Ni3Pt3Sb2 (P-4m2), neutral vacancy on the platinum sublattice (next to 6 Ni, 2 Pt and 4 Sb), 32-atom cell, from the pure elements
functional: PET-MAD-S 1.6 (machine-learned potential)
formation energy E_f: 0.50 eV

NbSiC2 (P63mc)
functional: DFT-PBE
lattice constant a: 3.224 Å
lattice constant c: 11.04 Å

GeSi2C2Sn (I-4m2), substitutional bismuth on the tin site, 1 in 5
functional: DFT-PBE
substitutional energy: 2.15 eV

rutile germanium dioxide, neutral fluorine interstitial defect, 24-atom cell
functional: DFT-PBE
net magnetic moment of the simulation cell (spin only): 1 μB
max. atomic spin moment m_s: 0.553 μB

Al2InN3 (P3m1), neutral fluorine interstitial defect, 36-atom cell
functional: AM05
remark: doubtful
net magnetic moment of the simulation cell (spin only): 0.016 μB
max. atomic spin moment m_s: 0.004 μB

AlCoAg (I4mm), (110)-oriented surface, 10.2 Å film
functional: DFT-PBEsol
computed band gap E_g: 0.00 eV

InGa3Sb4 (P-43m)
functional: PET-MAD-S 1.6+D3(BJ) (machine-learned potential)
formation energy from the elements: -0.20 eV/atom

rocksalt sodium chloride (Fm-3m), (110)-oriented surface, 7.9 Å film
functional: r²SCAN+D3(BJ)
IP: 6.63 eV
measured: NaCl (Fm-3m): ionisation energy 8.54 eV (photoelectric threshold)

Hf3GeO8 (P-43m), neutral vacancy on the hafnium sublattice, 24-atom cell, from the pure elements
functional: SevenNet-l3i5 (machine-learned potential)
formation energy E_f: 16.86 eV

Al4CuRu (R-3m)
functional: DFT-r2SCAN
lattice constant a: 4.078 Å
lattice constant c: 20.33 Å
volumetric mass density: 4.638 g/cm³
average nearest-neighbor distance ⟨d_NN⟩: 2.500 Å
minimum atomic pair distance r_min: 2.497 Å

GeSiN2O (P21), (100)-oriented surface, 9.6 Å film
functional: DFT-r2SCAN
IP: 7.03 eV

Zn3Cd2MgO6 (P3m1), neutral vacancy on the cadmium sublattice (site 2 of 2), 36-atom cell, from the pure elements
functional: DFT-PBEsol
remark: doubtful: it includes the strain energy of another functional's geometry
formation energy E_f: 4.61 eV

beta-indium monoselenide (P63/mmc), neutral vacancy on the indium sublattice, 32-atom cell
functional: r²SCAN+D4
remark: doubtful: the moment doesn't fit the electron count, so bands are partly filled on this k-mesh
net magnetic moment of the simulation cell (spin only): 0.557 μB
max. atomic spin moment m_s: 0.043 μB

CuBa2HgO4 (P4/mmm), substitutional silver on the copper site, 1 in 4
functional: DFT-r2SCAN
density of electronic states g(E) within roughly 0.4 eV on either side of the Fermi level: 0.091 states/eV per atom

zincblende cadmium sulfide (F-43m), (110)-oriented surface, 10.3 Å film
functional: DFT-PBE
computed band gap E_g: 1.64 eV
measured: bulk CdS (sphalerite, F-43m): band gap 2.42 eV (298 K)

tin dioxide (SnO2) (P3121), (0001)-oriented surface, 10.4 Å film
functional: DFT-PBEsol
average nearest-neighbor distance ⟨d_NN⟩: 1.943 Å
film thickness (nucleus to nucleus): 8.169 Å
minimum atomic pair distance r_min: 1.920 Å

Bi2Sb2Se3Te3 (Cm), (010)-oriented surface, 4.2 Å film
functional: DFT-PBE
conduction band minimum below the vacuum level: 3.47 eV

tantalum pentoxide (Ta2O5) (Cmmm), substitutional titanium on the tantalum site, under +0.8% of biaxial strain in the (001) plane, 1 in 12
functional: optB88-vdW
remark: doubtful: it includes the strain energy of another functional's geometry
substitutional energy: 1.82 eV

Ag3GaMg8Li4 (Pm-3m)
functional: PET-MAD-S 1.6 (machine-learned potential)
Voigt–Reuss–Hill shear modulus: 31.56 GPa
VRH-averaged elastic modulus E: 77.11 GPa
highest phonon frequency at q = 0 for the cell used in the calculation: 365.4 cm-1
LiMg2Ag–LiMg2Ga mixing energy (Fm-3m endmembers as reference): -9.727 meV/atom
Voigt-Reuss-Hill Poisson ratio ν_VRH: 0.222
v_L (polycrystal): 4.993 km s⁻¹

Ga6Te3Se2S, sheet
functional: DFT-PBE
remark: doubtful
conduction band minimum below the vacuum level: 4.41 eV

Zn3CdMgS5 (R3m), (11-20)-oriented surface, 7.8 Å film
functional: revPBE+D3(BJ)
conduction band minimum below the vacuum level: 3.10 eV

Mo2S3Se (Cm)
functional: PBE+D3(BJ)
formation energy from the elements: -0.93 eV/atom

Cd3Au (Pm-3m), substitutional platinum on the gold site, 1 in 8
functional: DFT-PBEsol
lattice constant a: 4.224 Å
doped-site bond distance d_avg, averaged over the 12 nearest neighbours: 2.956 Å
change in cell volume per atom: -0.692 %

cesium hexafluorogermanate (Cs2GeF6) (Fm-3m)
functional: DFT-PBE
static k value: 5.9

CuPtHf2 (P4/mmm)
functional: DFT-r2SCAN
computed band gap E_g: 0.00 eV

Ca2P (R-3m), (11-20) surface, 10.4 Å film
functional: PET-MAD-S 1.6 (machine-learned potential)
γ_surf: 0.82 J m⁻²

w-aluminum nitride, (10-10)-oriented surface, 10.8 Å film
functional: DFT-r2SCAN
IP: 5.82 eV
measured: AlN (P63mc): ionisation energy 9.5 eV (air-exposed epitaxial film, unchanged after sputter and anneal, synchrotron ARUPS)

alpha-molybdenum trioxide (Pnma), nanosheet, 2 layers
functional: DFT-r2SCAN
computed band gap E_g: 1.97 eV
measured: bulk MoO3 (orthorhombic alpha-MoO3, Pnma): band gap 3.2 eV

GaMg2Li (Fm-3m), neutral nitrogen interstitial defect, 32-atom cell
functional: DFT (LDA)
density of electronic states g(E) within roughly 0.4 eV on either side of the Fermi level: 0.227 states/eV per atom

Rh3Ni2Y (Cmmm)
functional: DFT (LDA)
remark: doubtful: it includes the strain energy of another functional's geometry
formation energy from the elements: -0.28 eV/atom

Mg2ZnCl6 (C2/m), sheet, 1 layer
functional: PET-OMat-S+D3(BJ) (machine-learned potential)
formation energy from the elements: -1.83 eV/atom

AlGaBi2O6 (R3), substitutional tin on the bismuth site (site 1 of 2), 1 in 8
functional: DFT (LDA)
lattice constant a: 5.378 Å
lattice constant c: 13.28 Å
doped-site bond distance d_avg, averaged over the 6 nearest neighbours: 2.280 Å
change in cell volume per atom: -0.455 %